Computed values

TaO(AsO₄) in P4₁2₁2 by DD-r2SCANH with spin-orbit coupling -> calculated electronic band gap 6.6 eV
Dy₅Tm₃Ir₂In₂ in F4̄3m by r2SCAN -> formation energy -0.7 eV per atom
Cd₅Sn₃Ge₂N₁₀ in Pna2₁ by r2SCAN -> calculated density 6.85 g/cc, signed distance to the hull of all other phases (positive above) 77 meV/atom, atomisation energy per atom 3.51 eV per atom
TaNi₅Be₂ in P4/mmm by r2SCAN -> shear modulus 94 GPa, Young's modulus E 246 GPa
hexagonal ReB2 in P63/mmc by r2SCAN -> calculated density 12.68 g/cc, signed distance to the hull of all other phases (positive above) -92 meV/atom, atomisation energy per atom 7.03 eV per atom, density of states at the Fermi level 0.20 per eV per atom; vs experimental value: density = 12.68 g/cm³ (hexagonal, theoretical density)
AuP₅O₁₃ in Pc by r2SCAN+rVV10 -> V/N 13 Å³/atom
BaCaNI in R3m, (10-14) surface by r2SCAN -> specific surface energy 0.2 J m-2
TaNb₁₁Si₁₁B in Cm, (421̄) face by r2SCAN -> specific surface energy 1.5 J m-2
Mg₂Ga₂Se₅ in P3̄m1, V_Se× center, Se-rich by r2SCAN+rVV10 -> formation energy E_f 1.8 eV
Sc4NbGe3 in I4/mcm, (111) surface by LDA -> specific surface energy 1.8 J m-2
NaTi₅O₄ in P3̄m1 by r2SCAN+rVV10 -> bulk modulus B0 177 GPa
HgBe₃Te₄ in P6₃mc by r2SCAN+rVV10 -> magnetic moment per atom 0.0 μ_B/atom
CoHPO₃·H₂O in Ama2 by r2SCAN+U+rVV10 -> V/N 10 Å³/atom; vs experimental value: CoPH3O4 (Pca21): volume = 10.02 Å³/atom (diffraction)
RaYZn7Sc15O32 in R3m by r2SCANh -> calculated density 4.69 g/cc
Hf3TiN2 in Amm2, (120) surface by r2SCAN -> specific surface energy 2.2 J m-2
Ca₇CdO₈ in Fm3̄m by r2SCAN -> magnetic moment per atom 0.0 μ_B/atom